With MACE-MPA-0 (a learned potential that was trained on PBE), at its own relaxed structure and not DFT's, we obtain for zinc-blende BeS in F-43m a volume of 14.3 Å^3/atom. Calculations on ThSi2-type BaGe2 in I41/amd with r²SCAN yield an a of 4.806 Å and a lattice parameter c of 14.779 Å. Experimentally, it has a = 4.769, c = 14.737 Å (diffraction).